1. ZrBi (space group P63/mmc, no. 194): GGA-PBE ΔHf -0.30 eV atom⁻¹
2. GeSi3Te6 (space group R-3m, no. 166): GGA-PBE volume per atom 54.8 Å³ per atom
3. Ba2EuBiO6 (space group C2/m, no. 12): the Hubbard-I limit (on PBEsol, with multiplets scaled to measurement) ΔCT (occupied bands → 4f states) 3.3 eV, Ln valence from DFT+Hubbard-I 3
4. CsAsF6 (space group R-3): an optimally tuned hybrid with spin-orbit coupling theoretical energy band gap 11.68 eV
5. Cs3CuF5 (space group P4/mbm, no. 127): r²SCAN mass per unit volume 4.83 g cm⁻³, E_compound − E_competing phases 7 meV per atom, energy of cohesion 3.76 eV atom⁻¹
6. CsPH2 (space group Cmcm, no. 63): r²SCAN volume per atom 22.5 Å³ per atom
7. Cs2AlH2(BH4) (space group Cmcm): HSE theoretical minimum direct band gap 1.32 eV
8. Fe2TeO6 (space group P42/mnm): r²SCAN maximum magnetic moment on an individual atom 3.90 Bohr magnetons, μ0M 0.00 T, energy by which FM order is favored over the best competing order -128 meV per magnetic atom; vs measured: ordered moment = 4.19 μB (powder, for Fe, 4.2 K, neutron diffraction)
9. NaBeP (space group F-43m, no. 216): LAK magnetic moment 0.00 Bohr magnetons per atom
10. BeCO3 (space group Pna21): r²SCAN volume per atom 10.1 Å³ per atom
11. C2N2S (space group Cmce, no. 64): r²SCAN+D4 ΔHf 0.66 eV atom⁻¹
12. Ge (space group I4/mmm): r²SCAN ΔHf 0.30 eV atom⁻¹